How well do first-principles methods describe FeTe2O5Br (P21/c)?

### Volume
| source | value | notes |
|---|---|---|
| r2SCAN+D3 | 16.67 Å³/atom | calculated |
| HSEsol | 16.38 Å³/atom | calculated |
| r2SCAN+U+rVV10 | 16.57 Å³/atom | calculated |
| r2SCAN+rVV10 | 16.55 Å³/atom | calculated |
| PBEsol | 16.37 Å³/atom | calculated |
| B3LYP | 18.42 Å³/atom | calculated |
| r2SCAN+D4 | 16.7 Å³/atom | calculated |
| revTPSS | 16.84 Å³/atom | calculated |
| PBE0 | 17.2 Å³/atom | calculated |
| r2SCANh | 17 Å³/atom | calculated |
| AM05 | 16.95 Å³/atom | calculated |
| PBE+U | 17.76 Å³/atom | calculated |
| PBE | 17.76 Å³/atom | calculated |
| r2SCAN | 17.07 Å³/atom | calculated |
| expt. | 16.67 Å³/atom | 291 K, diffraction |